Simulation summary

| crystal | symmetry | system | theory | calculated VBM–CBM gap [eV] | lab value |
|---|---|---|---|---|---|
| cubic perovskite KNiF₃ | - | - | LAK | 3.71 | band gap 6.2 eV (cubic perovskite, approximate value) |
| Rb₂Cu₂TiS₄ | P4₂/mcm | at the r2SCAN geometry | mTASK | 2.37 | band gap 2.19 eV (optical absorption) |